Task: estimate the PET-MAD-S 1.6 (machine-learned potential) result for Ba1 O2 S1 Sn1 in P4/mmm, tetragonal (at 2.5 GPa).
Answer: volume 17.4 A^3/atom

Task: estimate the DFT-PBEsol result for Fe1 H1 O2 in Cmcm, orthorhombic (remark: not the ground state; doubtful: the cell's symmetry or starting geometry may have kept it from a lower structure).
Answer: volume 8.2 A^3/atom
As measured, it has a volume of 9.26 Å³/atom (diffraction).

Q: What does DFT-PBEsol give for Al1 As1 B1 N1 in R3m, rhombohedral (-2.25% equibiaxial strain in (10-10))?
A: The strain energy is 15.12 meV/atom and the mean in-plane normal stress in the tension-positive convention is -8.890 GPa.

Q: What does HSE06@PBE give for a 2D slab of PbO (lead(II) oxide)?
A: The ionization potential (IP) is 5.39 eV.

Task: estimate the DFT-PBEsol result for ZnGe4S5 in I4/mmm (at 6 GPa).
Answer: lattice parameter along the a axis 3.657 Å, lattice constant c 25.58 Å, mass per unit volume 5.012 g/cc, mean nearest-neighbor separation 2.505 Å, min. Ge–1NN distance 2.484 Å and first-shell Ge bond distance (max.) 2.683 Å

Task: estimate the DFT (LDA) result for Al1 Be1 in P-6m2, hexagonal (at 16 GPa).
Answer: theoretical electronic band gap 0.00 eV

Task: estimate the PET-OMat-S+D3(BJ) (machine-learned potential) result for Bi2 Sb2 Se3 Te3 in Cm, monoclinic.
Answer: enthalpy of formation -0.24 eV atom⁻¹

Task: estimate the DFT (LDA) result for Co1 Cu1 S2 in P-6m2, hexagonal (remark: doubtful: it includes the strain energy of another functional's geometry).
Answer: enthalpy of formation -0.21 eV atom⁻¹